First-principles data

Formula, Symmetry, Case, Theory, Remark, Result, observed
SrY2TiO6, No. 4, -, r²SCAN, -, E_f -3.58 eV/atom, -
LaRuGe3, No. 107, -, GGA-PBE, -, net magnetization 0.00 μB per atom, -
MnVO2, No. 166, -, r²SCAN, -, net magnetization 0.00 μB per atom, -
Hg3S2F2, No. 199, -, HSE06 with spin-orbit coupling, -, "ΔEg (smallest vertical gap minus band gap, HSE06 with SOC) 0.18 eV; HSE06 energy gap without minus with spin-orbit interaction 0.02 eV", -
alpha-NaAlO2, R-3m, -, "PBEsol, harmonic", -, "minimum PBEsol ω_opt at Γ (< 0 if imaginary) 198 cm^-1; highest Γ-point phonon frequency without LO-TO splitting (PBEsol) 665 cm^-1; min ωph(q) over cell-doubling q (PBEsol, < 0 if imaginary) 109 cm^-1; PBEsol minimum phonon frequency ω_min (negative if imaginary, otherwise set to 0) 0 cm^-1; highest phonon frequency calculated with PBEsol 796 cm^-1; average phonon frequency (PBEsol) 400 cm^-1", -
TaI2Br3, No. 12, -, r2SCAN+rVV10, -, ρ_calc 5.44 g/cm3; energy above the lowest-energy combination of other phases 7 meV atom⁻¹; crystal binding energy relative to isolated atoms 3.45 eV/atom, -
CsFeI4, I41/a, -, r2SCAN+U+rVV10, -, maximum local magnetic moment 3.85 Bohr magnetons; μ0M 0.00 T; E(lowest non-FM order) − E(FM) -5 meV per magnetic atom, -
cubic perovskite KMnF3, Pm-3m, -, r2SCAN+rVV10, -, ρ_calc 3.47 g/cm3; energy above the lowest-energy combination of other phases -23 meV atom⁻¹; crystal binding energy relative to isolated atoms 4.44 eV/atom, "density 3.409 g/cm³ (cubic perovskite, 298 K, X-ray density)"
Hf3Ta3Ga2B, No. 189, NSP calculation, r²SCAN, -, K0 168 GPa, -
Mn14Ni8Si7, Fm-3m, -, r2SCAN+rVV10, the magnetic order is undecided, net magnetization 1.72 μB per atom, -
Sc2NiAl, No. 225, -, r²SCAN, -, maximum local magnetic moment 0.59 Bohr magnetons; μ0M 0.00 T; Fermi-level spin polarization magnitude 0.0 %; E(lowest non-FM order) − E(FM) -16 meV per magnetic atom, -
ZnSc2Se4, No. 227, compare: mixture, GGA-PBEsol, -, volume V from the PBE functional revised for solids (PBEsol) 23.11 Å³/atom; energy of formation ΔEf (GGA-PBEsol) -1.404 eV/atom, -
YCuSi, P63/mmc, -, "PBEsol, quasi-harmonic to first order", -, "direction-averaged linear CTE at room temperature from PBEsol 8.8 10⁻⁶/K; mean linear CTE (300–1000 K, PBEsol) 9.6 10⁻⁶/K; mode-averaged Grüneisen parameter at room temperature calculated with the PBEsol functional 1.18; PBEsol thermal pressure coefficient at room temperature 2.52 MPa/K; coefficient of linear thermal expansion parallel to the a axis at room temperature calculated with PBEsol 12.0 10⁻⁶/K; αb (300 K, PBEsol) 12.0 10⁻⁶/K", -
PdV2S4, No. 119, -, r²SCAN, -, E_f -0.92 eV/atom, -
Cs2ThTeO6, No. 164, -, r²SCAN, -, calculated electronic band gap 2.74 eV, -
TaP, No. 109, -, r²SCAN, -, ρ_calc 11.19 g/cm3; energy above the lowest-energy combination of other phases -189 meV atom⁻¹; crystal binding energy relative to isolated atoms 6.70 eV/atom; DOS(EF) 0.04 per eV per atom, density 11.1 g/cm³
MnPdGe, P4/nmm, -, r²SCAN, -, net magnetization 1.17 μB per atom, "MnPdGe (P-62m): saturation moment per atom 1.167 μB (powder, 6 K, saturation magnetization)"
CdI2-type TiCl2, -, -, r2SCAN+U+rVV10, -, E_f -1.88 eV/atom, formation enthalpy -513.8 kJ/mol (298 K)
Mn6Pt9Cu2Ga2, No. 99, -, r²SCAN, -, maximum local magnetic moment 4.05 Bohr magnetons; μ0M 0.00 T; Fermi-level spin polarization magnitude 0.0 %; E(lowest non-FM order) − E(FM) -173 meV per magnetic atom, -
RbZn2AlAs2Se, No. 131, -, r2SCAN+rVV10, -, calculated electronic band gap 1.01 eV, -
Pb2CdF6, P-3m1, -, HSE, -, calculated smallest valence-to-conduction band separation at the same k-point 5.55 eV; ρ_calc 7.32 g/cm3; energy above the lowest-energy combination of other phases 18 meV atom⁻¹, -
NiMn2FeSe4, No. 82, -, r²SCAN, -, E_f -0.59 eV/atom, -
RbTl4F5, No. 5, -, PBE0, -, V/N 32.7 Å³/atom, -
Ag2GeTe3, No. 9, -, HSE, -, calculated electronic band gap 0.61 eV, "Ag2GeTe3 (phase not stated): band gap 0.25 eV (thermal gap, transport)"